r2SCAN predicts that Sr2AlSn3 [Cm] has a stiffness matrix element C46 of -8.1 GPa. r2SCAN gives La2SiO4(CO3) [P-1] a number of 5d electrons per lanthanum atom in filled states of 1.1, an occupied La 5d band center relative to the valence band maximum of -3.11 eV, a number of 4f electrons per lanthanum atom in filled states of 0.2, an occupied La 4f band center relative to the valence band maximum of -2.02 eV, a number of 3p electrons per silicon atom in filled states of 0.9 and an occupied Si 3p band center relative to the valence band maximum of -3.80 eV. r2SCAN+rVV10 predicts that Cs5I3Br2 [C2/m] has an E_form of -1.86 eV per atom. HSE06 predicts that BaMoO3 [C2221] has a theoretical minimum vertical gap between the valence and conduction bands of 1.37 eV. In experiments on ZrPt (Cmcm), the formation enthalpy is -190 kJ/mol. r2SCAN predicts that CrB-type ZrPt has an E_form of -1.21 eV per atom. r2SCAN gives Zr3AlN [Cmcm] an imaginary part of the dielectric constant due to interband transitions at 3 eV of 12 and an imaginary part of the dielectric constant due to interband transitions at 5 eV of 6.8. r2SCAN gives Li4Au5 [I4/mmm] a V/N of 15.7 Å^3/atom. r2SCAN predicts that Ba4AgTi3O12 [Im-3m] has a ħω_p (intraband, unscreened) of 2.59 eV, a lowest plasmon energy of 1.19 eV, a width of the transparent window on the high-energy side of the plasmon of 0.00 eV, a fraction of incident sunlight absorbed by an opaque specimen of 74 %, a light transmittance τv of a 10 nm layer of 86 % and a mean imaginary dielectric constant ε₂ due to interband transitions at wavelengths of 800 to 2500 nm of 6.5. r2SCAN gives ScFe5Al7 [Imm2] a mean Bader charge on scandium atoms of 1.52 e, a mean Bader charge on iron atoms of -1.60 e and a mean Bader charge on aluminum atoms of 0.93 e. r2SCAN gives Tm2NiAs2 [P63/mmc] an absorption cross section per particle volume (C_abs/V) for a small sphere immersed in water, 400 to 700 nm of 13 μm²/μm³ and an absorption cross section per particle volume (C_abs/V) for a small sphere immersed in water, 700 to 1350 nm of 5.1 μm²/μm³. r2SCAN+rVV10 gives K3PmSb2Te6 [C2/m] a m*h,a of 0.45 mₑ, a mh* (∥ b) of 0.48 mₑ and an effective hole mass along the ab-plane normal of 22 mₑ. r2SCAN+U+rVV10 predicts that bismuth manganese oxynitrate [P312] has a V/N of 12.1 Å^3/atom. r2SCAN gives La2Rh3PtP4 [P-4m2] a logarithmic volume derivative of the magnetic moment of 1.94 and an incompressibility K of 158 GPa. r2SCAN+rVV10 predicts that Th5Bi3 [P63/mcm] has an orbital-resolved DOS at EF for Th 6d (eV⁻¹ per Th atom) of 1.20, an orbital-resolved DOS at EF for Th 5f (eV⁻¹ per Th atom) of 0.48, an orbital-resolved DOS at EF for Bi 6s (eV⁻¹ per Bi atom) of 0.025 and an orbital-resolved DOS at EF for Bi 6p (eV⁻¹ per Bi atom) of 0.17. r2SCAN+rVV10 predicts that Cs4ThSe4 [C2/m] has an occupied Se 4p band center relative to the valence band maximum of -0.93 eV. r2SCAN predicts that Au6ZnBi [P4/mmm] has an electric field gradient (EFG) Vzz at zinc nuclei of -0.92 ×10²¹ V/m², a Zn quadrupolar asymmetry parameter ηQ of 0.00, a Zn quadrupolar coupling magnitude of 2.70 MHz, a Zn NQR frequency ν_NQR (highest line) of 0.811 MHz, an electric field gradient (EFG) Vzz at bismuth nuclei of 22.7 ×10²¹ V/m² and a Bi quadrupolar asymmetry parameter ηQ of 0.00. r2SCAN+U predicts that copper(II) tantalate [C2/m] has a number of 3d electrons per copper atom in filled states of 9.1, an occupied Cu 3d band center relative to the valence band maximum of -3.05 eV, a number of 5d electrons per tantalum atom in filled states of 2.4, an occupied Ta 5d band center relative to the valence band maximum of -3.62 eV, a number of 2p electrons per oxygen atom in filled states of 4.9 and an occupied O 2p band center relative to the valence band maximum of -2.47 eV. r2SCAN+rVV10 gives Cd3Tl2Sb3 [C2/m] a stiffness matrix element C46 of 4.5 GPa. r2SCAN gives Y2AgSi2 [P4/mbm] a mean Bader charge on yttrium atoms of 1.60 e, a mean Bader charge on silver atoms of -0.77 e and a mean Bader charge on silicon atoms of -1.22 e. r2SCAN predicts that Na3Ce3TiS8 [R-3m] has an E_form of -1.94 eV per atom. r2SCAN gives Y8As4PS3 [R-3m] an electric field gradient (EFG) Vzz at phosphorus nuclei of -0.76 ×10²¹ V/m², a P quadrupolar asymmetry parameter ηQ of 0.00, an electric field gradient (EFG) Vzz at sulfur nuclei of 0.93 ×10²¹ V/m², a S quadrupolar asymmetry parameter ηQ of 0.95, a S quadrupolar coupling magnitude of 1.56 MHz and a S NQR frequency ν_NQR (highest line) of 0.892 MHz. When Hg2Te2O7 (C2/c) is measured, the volume is 13.35 Å³/atom (diffraction). r2SCAN predicts that α-Hg2Te2O7 has a V/N of 13.7 Å^3/atom. r2SCAN predicts that MnPS3 [P21/c] has an average manganese spin moment with its induced spin polarisation included of 4.93 Bohr magnetons. r2SCAN+U predicts that NiRuF6 [R-3] has a compression modulus of 41 GPa.